Simulation summary

At the DFT-r2SCAN level, ZrWAg (space group P4/nmm) shows a volume of 18.3 A^3/atom.
When VF5 (Pnma) at ambient pressure is measured, the volume is 14.16 Å³/atom (diffraction). According to MACE-MPA-0+D3(BJ) (machine-learned potential), VF5 (space group Cc) (at 2 GPa) has a volume of 15.0 A^3/atom.